Simulation summary

PBEsol run on Ni5SnAs2 (space group No. 71) finished: Debye temperature ΘD from the average sound velocity = 361.0 K
r2SCAN run on MgSiN2 (space group No. 8) finished: Debye temperature ΘD from the average sound velocity = 873.5 K [measured: MgSiN2 (Pna21): Debye temperature 900 K (polycrystal, from elastic constants)]
PBEsol run on Y2Sc2BiSe3 (space group No. 65) finished: Debye temperature ΘD from the average sound velocity = 288.5 K
r2SCAN run on CsIrS2 (space group No. 194) finished: Debye temperature ΘD from the average sound velocity = 287.3 K
HSE12s run on MgZn3S2Se2 (space group Pmm2) finished: Debye temperature ΘD from the average sound velocity = 307.6 K
PBEsol run on TiAl6 (space group No. 12) finished: Debye temperature ΘD from the average sound velocity = 403.8 K
PBEsol run on YSc2Si4 (space group Immm) finished: Debye temperature ΘD from the average sound velocity = 529.3 K
HISS+SOC run on SrTaNO2 (space group No. 99) finished: Debye temperature ΘD from the average sound velocity = 484.6 K